{"compound": "HgZn2S3", "space_group": "Pmm2", "system": "neutral Zn vacancy (site 2 of 3), 48-atom cell", "method": "HSE06", "calculated largest spacing between adjacent energy levels near the Fermi level [eV]": 1.912, "calculated HOMO-LUMO energy gap ΔEHL [eV]": 0.000}
{"compound": "CsLiCdO2", "space_group": "C2/m", "method": "HSE06", "calculated largest spacing between adjacent energy levels near the Fermi level [eV]": 2.905, "calculated HOMO-LUMO energy gap ΔEHL [eV]": 2.905}
{"compound": "triclinic copper tungstate", "method": "r2SCAN", "remark": "not the ground state", "calculated largest spacing between adjacent energy levels near the Fermi level [eV]": 0.970, "calculated HOMO-LUMO energy gap ΔEHL [eV]": 0.808, "experiment": "band gap 2.3 eV"}
{"compound": "Al3PAsSb", "space_group": "P3m1", "system": "Ge substituting for Sb, under +2.4% of biaxial strain in the (0001) plane (on the ordered crystal's own axes), 1 in 4", "method": "r2SCAN0", "remark": "doubtful: the k-mesh, or the interpolation on it, may be too coarse", "calculated largest spacing between adjacent energy levels near the Fermi level [eV]": 1.308}
{"compound": "MgCd2ZnTe4", "space_group": "Pm", "system": "silver on the zinc site, substitution level 1/4", "method": "r2SCAN", "calculated largest spacing between adjacent energy levels near the Fermi level [eV]": 1.515, "calculated HOMO-LUMO energy gap ΔEHL [eV]": 0.000}
{"compound": "Rb2LiAlF6", "space_group": "P-3m1", "system": "indium on the aluminum site, substitution level 1/6", "method": "AM05", "calculated largest spacing between adjacent energy levels near the Fermi level [eV]": 6.204, "calculated HOMO-LUMO energy gap ΔEHL [eV]": 6.204}
{"compound": "In2GaAlSb4", "space_group": "Pm", "method": "HSE06", "calculated largest spacing between adjacent energy levels near the Fermi level [eV]": 0.590, "calculated HOMO-LUMO energy gap ΔEHL [eV]": 0.590}
{"compound": "HfGe4SiN8", "space_group": "R3m", "method": "HSE06", "calculated largest spacing between adjacent energy levels near the Fermi level [eV]": 2.764, "calculated HOMO-LUMO energy gap ΔEHL [eV]": 2.764}
{"compound": "MgZn2O3", "space_group": "Pm", "method": "r2SCANh", "calculated largest spacing between adjacent energy levels near the Fermi level [eV]": 2.791, "calculated HOMO-LUMO energy gap ΔEHL [eV]": 2.791, "experiment": "MgZn2O3 (alloy, P63mc): band gap 3.99 eV (film, optical transmission)"}
{"compound": "hexagonal InGaO3", "space_group": "P63/mmc", "system": "tellurium on the gallium site, x_Te = 25%", "method": "r2SCAN+rVV10", "calculated largest spacing between adjacent energy levels near the Fermi level [eV]": 1.131, "calculated HOMO-LUMO energy gap ΔEHL [eV]": 0.000, "experiment": "undoped InGaO3 (β-Ga2O3 type, C2/m): band gap 3.3 eV (approximate)"}
{"compound": "K2CdTiO4", "space_group": "I-4", "method": "HSE06", "calculated largest spacing between adjacent energy levels near the Fermi level [eV]": 4.526, "calculated HOMO-LUMO energy gap ΔEHL [eV]": 4.526}
{"compound": "Cs2LiBi", "space_group": "Cmcm", "system": "neutral vacant lithium site, supercell size: 32 atoms", "method": "HSE06", "calculated largest spacing between adjacent energy levels near the Fermi level [eV]": 0.556, "calculated HOMO-LUMO energy gap ΔEHL [eV]": 0.000}
{"compound": "GdFeO3-type YVO3", "method": "HSE06", "remark": "doubtful", "calculated largest spacing between adjacent energy levels near the Fermi level [eV]": 2.399, "experiment": "band gap 1.6 eV (orthorhombic distorted perovskite, single crystal, spectroscopic ellipsometry)"}
{"compound": "In3AlAs4", "space_group": "I-42m", "system": "tellurium on the arsenic site, substitution level 1/16", "method": "HSE06", "calculated largest spacing between adjacent energy levels near the Fermi level [eV]": 0.793, "calculated HOMO-LUMO energy gap ΔEHL [eV]": 0.000}
{"compound": "GaAlCl4", "space_group": "P21/c", "system": "S substituting for Cl (site 2 of 4), 1 in 16", "method": "B1WC", "calculated largest spacing between adjacent energy levels near the Fermi level [eV]": 2.539, "calculated HOMO-LUMO energy gap ΔEHL [eV]": 1.636, "net spin magnetization integrated over the cell [μ_B]": 1, "maximum site-projected spin moment [μ_B]": 0.350}
{"compound": "NaBa3SbO6", "space_group": "R-3c", "method": "HSE06", "calculated largest spacing between adjacent energy levels near the Fermi level [eV]": 4.688, "calculated HOMO-LUMO energy gap ΔEHL [eV]": 4.688}
{"compound": "monoclinic ferric arsenate", "method": "HSE06", "remark": "not the ground state", "calculated largest spacing between adjacent energy levels near the Fermi level [eV]": 3.739, "calculated HOMO-LUMO energy gap ΔEHL [eV]": 3.739, "maximum site-projected spin moment [μ_B]": 4.096, "experiment": "ordered moment 4.01 μB (for Fe, 4.2 K, time-of-flight neutron powder diffraction)"}
{"compound": "In2AlN3", "space_group": "P63mc", "system": "neutral antisite aluminum on the indium sublattice (site 1 of 2), supercell size: 48 atoms", "method": "HSE06", "calculated largest spacing between adjacent energy levels near the Fermi level [eV]": 1.600, "calculated HOMO-LUMO energy gap ΔEHL [eV]": 1.600}
{"compound": "Be2Cd2Zn3S7", "space_group": "Cm", "system": "neutral antisite zinc on the beryllium sublattice (site 1 of 2), supercell size: 42 atoms", "method": "GW (G₀W₀@r2SCAN)", "calculated largest spacing between adjacent energy levels near the Fermi level [eV]": 3.353, "calculated HOMO-LUMO energy gap ΔEHL [eV]": 3.353}
{"compound": "Cd2Zn4SeTe5", "space_group": "P1", "system": "neutral vacant tellurium site (site 5 of 5), supercell size: 24 atoms", "method": "TPSSh", "calculated largest spacing between adjacent energy levels near the Fermi level [eV]": 1.594, "calculated HOMO-LUMO energy gap ΔEHL [eV]": 1.594}
{"compound": "Al3NP2", "space_group": "Imm2", "system": "carbon on the nitrogen site, substitution level 1/9", "method": "OFR2", "calculated largest spacing between adjacent energy levels near the Fermi level [eV]": 0.446, "calculated HOMO-LUMO energy gap ΔEHL [eV]": 0.000}
{"compound": "Ba2Se3S", "space_group": "P1", "system": "arsenic on the selenium site (site 2 of 3), substitution level 1/18", "method": "DD-PBE0", "calculated largest spacing between adjacent energy levels near the Fermi level [eV]": 1.362, "calculated HOMO-LUMO energy gap ΔEHL [eV]": 1.362, "net spin magnetization integrated over the cell [μ_B]": 1, "maximum site-projected spin moment [μ_B]": 0.295}
{"compound": "Ga5Al3P2As6", "space_group": "Pm", "method": "HSE06", "calculated largest spacing between adjacent energy levels near the Fermi level [eV]": 1.924, "calculated HOMO-LUMO energy gap ΔEHL [eV]": 1.924}
{"compound": "Ga3Al2As3Sb2", "space_group": "Cm", "system": "tellurium on the arsenic site (next to 1 Al and 3 Ga), substitution level 1/9", "method": "HSE06", "calculated largest spacing between adjacent energy levels near the Fermi level [eV]": 1.353, "calculated HOMO-LUMO energy gap ΔEHL [eV]": 0.000}
{"compound": "BaCu2O2", "space_group": "I41/amd", "system": "phosphorus on the oxygen site, substitution level 1/12", "method": "r2SCAN0", "remark": "doubtful", "calculated largest spacing between adjacent energy levels near the Fermi level [eV]": 1.840}
{"compound": "Rb2CdSnCl6", "space_group": "R-3", "method": "PBEsol+D3(BJ)", "calculated largest spacing between adjacent energy levels near the Fermi level [eV]": 1.941, "calculated HOMO-LUMO energy gap ΔEHL [eV]": 1.941}
{"compound": "Cu2TeSe3", "space_group": "Cc", "system": "arsenic on the selenium site (site 2 of 3), substitution level 1/18", "method": "r2SCAN+rVV10", "calculated largest spacing between adjacent energy levels near the Fermi level [eV]": 0.401, "calculated HOMO-LUMO energy gap ΔEHL [eV]": 0.000}
{"compound": "Sr2ScRuO6", "space_group": "R-3", "method": "HSE06", "remark": "not the ground state", "calculated largest spacing between adjacent energy levels near the Fermi level [eV]": 1.935, "calculated HOMO-LUMO energy gap ΔEHL [eV]": 1.935, "maximum site-projected spin moment [μ_B]": 1.845, "experiment": "Sr2ScRuO6 (P21/c): ordered moment 1.97 μB (for Ru, 3 K, neutron powder diffraction)"}
{"compound": "RbAuHgS2", "space_group": "P-1", "system": "nitrogen on the sulfur site, substitution level 1/12", "method": "HSE06", "remark": "doubtful", "calculated largest spacing between adjacent energy levels near the Fermi level [eV]": 1.250}
{"compound": "ZnGaNO", "space_group": "Pca21", "system": "As substituting for N, 1 in 8", "method": "r2SCAN50", "calculated largest spacing between adjacent energy levels near the Fermi level [eV]": 5.051, "calculated HOMO-LUMO energy gap ΔEHL [eV]": 5.051}
{"compound": "RbK2BiI6", "space_group": "R3", "system": "tin on the bismuth site, substitution level 1/4", "method": "r2SCAN+rVV10", "calculated largest spacing between adjacent energy levels near the Fermi level [eV]": 2.060, "calculated HOMO-LUMO energy gap ΔEHL [eV]": 0.267}
{"compound": "monoclinic calcium carbide-III", "system": "germanium on the carbon site (4-fold site), substitution level 1/48", "method": "revPBE0", "calculated largest spacing between adjacent energy levels near the Fermi level [eV]": 2.949, "calculated HOMO-LUMO energy gap ΔEHL [eV]": 2.949}